First-principles data

formula  space group  system  method  cell volume per atom [Å³/atom]  measured
trigonal RuNi4Al5  P3m1  under 2 GPa  SOGGA  13  -
orthorhombic Rh5NiAl6  Cmmm  -  HSE12  13  -
orthorhombic Li5Co2S4Br  Imm2  -  PBEsol  16  -
AgGaTe2  P-4m2  -  PET-OMat-S (machine-learned potential)  32  AgGaTe2 (I-42d): volume = 29.51 Å³/atom (diffraction)
PdAl2  Fm-3m  -  PBEsol  17  -
rhombohedral Sn2O3H2  R-3  -  r2SCAN+D3(BJ)  13  -
hexagonal aluminum orthophosphate (AlPO4)  P6_422  -  SevenNet-0 (machine-learned potential)  15  AlPO4 (P3121): volume = 12.89 Å³/atom (diffraction)
trigonal ScAgNiGa  P-3m1  -  PBEsol  16  -
PbBi2Te2Se2  P2/m  +1.5% uniaxial strain along [100]  GFN1-xTB (tight binding)  28  -
Sn4Cd2Se3Te3  P2/m  at 2 GPa  LDA  26  -
tetragonal PbLiSeF  P4/nmm  -  PBEsol  19  -
rhombohedral MgCd3S2Se2  R3m  biaxial ε_∥ = +1%, (0001) plane  r2SCAN  21  -
orthorhombic La2Y4Au4ZnAgIn6  Imm2  -  r2SCAN  24  -
orthorhombic MgTiCdGa  Pmmm  -  MACE-MPA-0 (machine-learned potential)  18  -
hexagonal CeCo3B2  P6/mmm  biaxial ε_∥ = +1%, (0001) plane  r2SCAN  11  unstrained CeCo3B2 (P6/mmm): volume = 11.23 Å³/atom (diffraction)
zinc blende SiGe  -  +2% uniaxial strain parallel to [001]  HSE06  22  -
cubic Pd7Ag  Fm-3m  -  PBEsol  15  -
tetragonal indium monoselenide (InSe)  I4/mmm  -  PBEsol  24  -
rhombohedral In2B2Al3As7  R3m  biaxial ε_∥ = -3%, (0001) plane  PBEsol  21  -
rhombohedral Ga3AlN3P  R3m  biaxial ε_∥ = -1.5%, (0001) plane  HSE06  13  -
monoclinic C3H6O  P2_1/c  -  rVV10  8  volume = 8.06 Å³/atom (293 K, diffraction)
Cd3HgSe2Te2  Amm2  -  PBEsol  31  -
trigonal NiAuAgIn2  P3m1  -3% uniaxial strain parallel to [11-20]  r2SCAN  19  -
rhombohedral K3Ag3SbAs  R3m  under 3 GPa  rVV10  27  -